Calculated properties

- Zn$_{5}$S$_{2}$Se$_{2}$Te [Imm2, No. 44]: Stillinger-Weber (force field) atomic volume 23.0 Å^3/atom
- B1 PbSe: WC atomic volume 29.0 Å^3/atom; vs measured: volume = 28.67 Å³/atom (298 K, diffraction)